Computed values

PBEsol+U predicts that monoclinic Ni2Ge3O8 (C2/m, No. 12) has a net magnetic moment of 0.31 μB per atom.
r²SCAN predicts that orthorhombic FeCo (Amm2, No. 38) (remark: doubtful: it relaxed to a cell whose proportions differ from the given one's by over 8%) has a net magnetic moment of 2.30 μB per atom. In experiments on FeCo (CuZn type, Pm-3m), the saturation moment per atom is 2.35 μB (0 K, ordered state).
GGA-PBEsol gives Sr2MnSeO6 (I4/m) (remark: not the ground state) a net magnetic moment of 0.30 μB per atom.
PBEsol+SOC gives PdCo8 (I4/mmm) (+2% biaxial strain in the (001) plane) a net magnetic moment of 1.52 μB per atom.
HSE predicts that trigonal CoNi3Pd2 (P3m1, No. 156) has a net magnetic moment of 0.87 μB per atom.
BLYP predicts that MnRh2 (C2/m) (remark: not the ground state) has a net magnetic moment of 1.01 μB per atom.
TM gives tetragonal LuMn2Si2 (I4/mmm, No. 139) a net magnetic moment of 0.72 μB per atom.
BLYP predicts that cubic TiFeCoSi (F-43m, No. 216) (on the lattice of CrFeCoSi) has a net magnetic moment of 0.24 μB per atom. When unstrained TiFeCoSi (F-43m) is measured, the saturation moment per atom is 0.3108 μB (magnetometry).
LDA gives trigonal ordered VS0.5Te1.5 (P-3m1, No. 164) a net magnetic moment of 0.18 μB per atom.
LDA (VWN) predicts that cubic RhNiCu2 (Fm-3m, No. 225) has a net magnetic moment of 0.30 μB per atom.
r²SCAN predicts that cubic CuTiF6 (Fm-3m, No. 225) has a net magnetic moment of 0.12 μB per atom.
SCAN+rVV10 predicts that ilmenite-type NiTiO3 (+4.5% uniaxial strain along [1-100]) (remark: not the ground state) has a net magnetic moment of 0.40 μB per atom. Experiment gives unstrained NiTiO3 (R-3) a saturation moment per atom of 0.446 μB (in a saturating field, 1.5 K, pulsed-field magnetisation).
optB88-vdW gives monoclinic CoNiCu10 (C2/m, No. 12) a net magnetic moment of 0.10 μB per atom.
GGA-PBEsol gives Cu3Au-type MnNi3 (-2% uniaxial strain along [110]) a net magnetic moment of 1.12 μB per atom. In experiments on unstrained MnNi3 (Cu3Au type (L1_2), Pm-3m), the saturation moment per atom is 1.02 μB.
WC gives full-Heusler FeCo2Ga a net magnetic moment of 1.25 μB per atom. In experiments on it, the saturation moment per atom is 1.29 μB.
MS-B86bl gives hexagonal TiGe (P-6m2, No. 187) a net magnetic moment of 0.51 μB per atom.
GAM gives orthorhombic Co2Al2PbSi (Imma, No. 74) a net magnetic moment of 0.17 μB per atom.
MS-B86bl gives cubic ordered TiGa0.5Al0.5 (Fm-3m, No. 225) (on the lattice of Sc2GaAl) a net magnetic moment of 0.44 μB per atom.
HSE predicts that orthorhombic MnTe (Cmc21, No. 36) (-1.2% biaxial strain in the (100) plane) has a net magnetic moment of 0.00 μB per atom.
r2SCAN+rVV10 gives orthorhombic Rb2CuBr3Cl (Amm2, No. 38) (on the lattice of Rb2AgBr3Cl) a net magnetic moment of 0.14 μB per atom.
vdW-DF-C09 predicts that NiCu2Al (F-43m) (on the lattice of PtCu2Al) has a net magnetic moment of 0.00 μB per atom.
PBEsol+SOC predicts that GdScO3 (Pnma) has a net magnetic moment of 1.39 μB per atom.
r²SCAN gives tetragonal MgFePt2 (P4/mmm, No. 123) (+0.5% biaxial strain in the (001) plane) a net magnetic moment of 0.95 μB per atom.
r²SCAN gives Co4FeRu3 (Im-3m) a net magnetic moment of 2.12 μB per atom.